Simulation summary

| formula | space group | case | measured | method | remark | result |
|---|---|---|---|---|---|---|
| Zr3TiSe2Te6 | P2/m | -1% biaxial strain in the (001) plane | - | r²SCAN+D3(BJ) | without LO-TO splitting | maximum zone-center phonon frequency (no LO-TO splitting) 249 cm^-1 |
| ScAs3Se6 | R3m | - | - | r²SCAN+D3(BJ) | - | unit cell dimension a 3.785 angstrom; unit cell dimension c 55.90 angstrom; mass density 5.339 g/cm3; mean NN distance 2.643 angstrom |
| Al3 Ta1 Ti2 | P2/m | - | - | MACE-MPA-0 (machine-learned potential) | - | B0 145 GPa |
| Cd2 S7 Zn5 | R3m | - | - | r²SCAN | - | CBM effective mass 0.19 m0 |
| V2Nb2MoWP6 | R3 | - | - | OFR2 | - | electronic density of states near the Fermi level (within about 0.4 eV) 0.463 states/eV per atom |
| C1 Ge1 Si8 | R3m | - | - | r²SCAN | - | electronic density of states near the Fermi level (within about 0.2 eV) 0.042 states/eV per atom |
| MgMoN2 | P63/mmc | +1% uniaxial strain along [0001] | unstrained MgMoN2 (P63/mmc): a = 2.911, c = 10.55 Å (298 K, diffraction) | r²SCAN | - | unit cell dimension a 2.908 angstrom; unit cell dimension c 10.62 angstrom; mass density 6.330 g/cm3; mean NN distance 2.132 angstrom; minimum distance from Mg to its nearest neighbors 2.158 angstrom; maximum distance from Mg to its first-shell neighbors 2.158 angstrom |
| Ca2 Cd3 Se4 Te1 | Cm | [100] axis strained uniaxially by +2.25% | - | CAM-B3LYP | - | calculated direct band gap 4.375 eV |
| Ba1 Rb2 Sn2 Te4 | C2/m | - | - | r²SCAN+SOC | - | CBM effective mass 0.25 m0 |
| Ta3W2V | P4/mmm | - | - | HSE03 | - | atomic volume 16.5 Å3/atom |
| Ga1 Ir1 Sr1 Ti1 | F-43m | - | - | HSE03 | - | calculated E_gap 0.82 eV |
| Cu1 Ga1 Ni3 Zr1 | R3m | - | - | r²SCAN | - | electronic density of states near the Fermi level (within about 0.4 eV) 0.684 states/eV per atom; max. Γ phonon freq. (computed cell) 375.4 cm^-1 |
| Ga2 Se1 Te1 | R3m | - | GaTe0.5Se0.5 (alloy, monoclinic, C2/m): band gap = 1.8 eV (nanostructure, photoluminescence) | HSE06+D3 | - | calculated direct band gap 1.359 eV |
| In1 Mg3 Ni2 Rh2 | Fmmm | -1.5% (100) biaxial strain | - | PBEsol | - | electronic density of states near the Fermi level (within about 0.2 eV) 0.249 states/eV per atom; total energy per atom referenced to zero strain 3.568 meV/atom; mean biaxial stress (tension positive) -2.575 GPa |
| Cd3 Mg1 Te4 | Pmm2 | [001]–[010] shear strain: +2.4% | - | r²SCAN | - | frequency of the lowest Γ-point optical mode (negative values denote imaginary frequencies) 33.82 cm^-1 |
| Al1 Zr1 | P4/mmm | - | - | PBEsol | - | electronic density of states near the Fermi level (within about 0.2 eV) 0.752 states/eV per atom; Fermi velocity averaged over the Fermi surface 4.909 10⁵ m/s; ħω_p (directional average) 5.419 eV; in-plane Drude plasma frequency 5.738 eV; intraband plasma frequency ωp (E ∥ c) 4.718 eV; ρ × λ (directional average) 9.310 10⁻¹⁶ Ω m² |